DFT results

MACE-MPA-0 (machine-learned potential) run on Ba2La2O2S3 [C2/m] finished: volume = 26.1 Å^3/atom
SevenNet-0 (machine-learned potential) run on Zr6Cr3CuIr2 [No. 65] (remark: without LO-TO splitting) finished: ω_max(Γ) = 236 cm⁻¹
vdW-DF3-opt1 run on K2MgZrS4 [P2/m] finished: directionally averaged hole effective mass (harmonic mean) = 0.630 m_e
DFT (LDA) run on BaMg2Au2 [No. 139] (remark: doubtful: it includes the strain energy of another functional's geometry) finished: ΔEf = -0.60 eV atom⁻¹
DFT-r2SCAN run on SrCa2As2 [No. 164] (remark: without LO-TO splitting) finished: ω_max(Γ) = 219 cm⁻¹
DFT-HSE06 run on TaRu5 [No. 38] finished: computed electronic band gap = 0.00 eV
DFT-r2SCAN run on CrSbF6 [R-3], on the lattice of MoSbF6 finished: net magnetic moment μ = 0.38 μB/atom
DFT-PBEsol run on Na4Zr2Se3S3 [Cm] finished: transverse wave speed cT in a polycrystalline solid = 2.048 km s⁻¹, Debye temperature (elastic) = 239.8 K
r2SCAN+rVV10+SOC run on Mg2Al5In [No. 21] finished: volume = 18.3 Å^3/atom
HSEsol run on CaO2 [No. 71], under 2.5 GPa finished: computed electronic band gap = 3.95 eV
DFT-PBEsol run on RbLiHfF6 [No. 149] finished: computed smallest valence-to-conduction band gap at the same k-point = 7.416 eV
GW (G₀W₀@HSE06) run on MgY2GeN4 [I-42m] finished: computed smallest valence-to-conduction band gap at the same k-point = 3.396 eV
PET-OMat-S (machine-learned potential) run on SnPbGe2Si8 [No. 1], (010) plane strained biaxially by +2.4% finished: strain energy = 11.11 meV per atom, mean in-plane normal stress in the tension-positive convention = 3.129 GPa
DFT (LDA) run on W5Cu [No. 65] finished: DOS within ~0.2 eV of EF = 0.816 states/eV per atom
M06 run on TiGeO4 [No. 119], (001) plane strained biaxially by +2% finished: computed smallest valence-to-conduction band gap at the same k-point = 4.769 eV
DFT-r2SCAN run on PbBiVO5 [No. 2], uniaxial [001] strain of -0.5% (remark: doubtful: two programs disagree under PBEsol) finished: unit-cell edge length a = 5.909 Å [experiment: PbBiVO5 (P-1): a = 5.609, b = 7.111, c = 7.298 Å (298 K, X-ray and neutron diffraction, on the paper's own axes)]